CaYCo (space group Cmcm), ferromagnetic | MS0 | calculated energy band gap 0.0 eV
Co5Ni2 (space group C2/m) | DFT-PBEsol | formation energy from the elements 0.0 eV atom⁻¹
PbSi5C3Ge3 (space group P3m1) | DFT (r2SCAN) | N(E) within ~0.4 eV of EF 0.184 states/eV per atom
PdPbI6 (space group R-3m), -0.75% (0001) biaxial strain | PET-MAD-S 1.6 (machine-learned potential) | strain-induced change in total energy 0.289 meV per atom | mean biaxial stress (tension positive) -0.154 GPa
UNi2Al3 (space group P6/mmm) | hybrid DFT (HSE06) (remark: not the ground state; doubtful) | average volume per atom 16 A^3/atom
Zr2Al3 (space group Cmcm) | PET-MAD-S 1.6 (machine-learned potential) | bulk modulus B 105 GPa
SrNiSeO6 (space group P312) | DFT-PBEsol | hole eff. mass (directional harmonic avg.) 2.782 m_e | polycrystalline shear modulus in the Voigt-Reuss-Hill approximation 56.57 GPa | Young's modulus E in the Hill approximation 146.1 GPa | C11 244.2 GPa | C12 98.77 GPa
Ca2OsBiO6 (space group R-3) | DFT-PBEsol | bulk modulus B 129 GPa
USn (space group P63/mmc) | DFT (LDA) | magnetic moment 1.2 μB per atom
Rh4AuSn3 (space group P4/mmm) | DFT (r2SCAN) | theoretical density 12.12 g cm⁻³ | average nearest-neighbor distance 2.763 Å | cell parameter a 4.338 Å | c lattice constant 7.020 Å | mean distance between the tin site and the 8 closest atoms 2.772 Å
carbon dioxide (space group P4_2/mnm) | PBEsol+D3 | average volume per atom 13 A^3/atom; vs expt.: CO2 (Pa-3): volume = 14.82 Å³/atom (150 K, diffraction)
Mg3Y3RhAgAu (space group P-6) | PET-MAD-S 1.6 (machine-learned potential) | polycrystalline shear modulus in the Voigt-Reuss-Hill approximation 22.09 GPa | Young's modulus E in the Hill approximation 59.54 GPa | C11 87.17 GPa | C12 43.57 GPa | C13 61.66 GPa | C33 81.72 GPa
Mg3HgS4 (space group Pmm2) | PET-OMat-S (machine-learned potential) | formation energy from the elements -1.1 eV atom⁻¹
WIn2OF5 (space group I4mm), at 3 GPa | DFT (r2SCAN) | cell parameter a 5.790 Å | c lattice constant 8.730 Å | theoretical density 5.951 g cm⁻³ | average nearest-neighbor distance 2.102 Å | distance from oxygen to the closest atom in its first coordination shell 1.739 Å | maximum first-shell O–neighbour separation r_max 1.739 Å
Y8ON (space group C2), -1.5% (010) biaxial strain | vdW-DF2 | N(E) within ~0.2 eV of EF 1.233 states/eV per atom
BaSrCa2P2O (space group I4mm) | hybrid DFT (HSE06) | calculated smallest valence-to-conduction band gap at the same k-point 1.532 eV
WMoCo (space group P3m1) | DFT (r2SCAN) | magnetic moment 0.5 μB per atom
SnTiCl6 (space group Fm-3m) | DFT-PBEsol | absorption edge at α = 10 μm⁻¹ 2.386 eV | reflectivity at 589 nm 24.42 % | n at 589 nm 2.949 | absorption index k at 589 nm 0.117 | n at 193 nm 1.008 | absorption index k at 193 nm 0.629
FeO (space group P63/mmc) | AM05 | N(E) within ~0.2 eV of EF 0.508 states/eV per atom | average vF 2.249 10⁵ m/s | spin polarization P close to the Fermi level -96.59 % | maximum site-projected spin moment 3.322 Bohr magnetons; vs expt.: FeO (Fm-3m): ordered moment = 4.03 μB (for Fe, for the composition Fe₀.₉₉O, at 8 K, by neutron diffraction, on a powder)
CrIr3 (space group Pm-3m) | DFT (r2SCAN) | magnetic moment 0.3 μB per atom
MnFeCo20Ni2 (space group Amm2) | hybrid DFT (HSE06) | magnetic moment 1.8 μB per atom
Nb5MoSn2 (space group P-4m2) | DFT-PBEsol | calculated energy band gap 0.0 eV
TlSbP2S6 (space group P21) | hybrid DFT (HSE06) | cell parameter a 6.681 Å | lattice parameter b 8.023 Å | c lattice constant 9.812 Å | theoretical density 3.668 g cm⁻³ | average nearest-neighbor distance 2.189 Å | lattice parameter β (conventional cell) 92.07 °; vs expt.: a = 6.596, b = 7.588, c = 9.669 Å (293 K, powder X-ray diffraction, on the paper's own axes)
Ta5Nb2 (space group I4/mmm), -1.5% biaxial strain in the (001) plane | DFT-PBEsol | strain-induced change in total energy 7.137 meV per atom | mean biaxial stress (tension positive) -4.274 GPa
SrIn (space group P6_3/mmc) | r2SCAN+D3(BJ)-ATM | calculated energy band gap 0.0 eV
WAg2Ni2 (space group C2/m), -1% (001) biaxial strain | DFT (r2SCAN) | N(E) within ~0.2 eV of EF 0.387 states/eV per atom
ZrNi4Sb (space group F-43m), +1.2% (001) biaxial strain | SOGGA | magnetic moment 0.2 μB per atom
SnGe3Se3Te (space group Amm2), +1% biaxial strain in the (100) plane | DFT-PBEsol | strain-induced change in total energy 1.352 meV per atom | mean biaxial stress (tension positive) 0.960 GPa | median optical transition energy E_med 1.575 eV
C29H23OP (space group Cc), under 2 GPa | rVV10 (remark: without LO-TO splitting) | highest Γ-point phonon frequency 3184 cm-1
CuPdAu2In (space group P3m1) | DFT-PBEsol | theoretical density 12.75 g cm⁻³ | average nearest-neighbor distance 2.650 Å | cell parameter a 4.270 Å | c lattice constant 5.597 Å | mean distance between the copper site and the 6 closest atoms 2.581 Å
HfSn2ZrS8 (space group C2/m) | PET-OMAD-S (machine-learned potential) | polycrystalline shear modulus in the Voigt-Reuss-Hill approximation 27.25 GPa | Young's modulus E in the Hill approximation 67.16 GPa | Poisson's ratio νH in the Hill approximation 0.232 | longitudinal acoustic velocity (polycrystalline average) 4.106 km/s | vt (polycrystal) 2.425 km/s | Debye temperature from elastic constants 282.1 K
Nb4W2Mo3 (space group P-3m1) | mBEEF (remark: doubtful: it includes the strain energy of another functional's geometry) | formation energy from the elements -0.1 eV atom⁻¹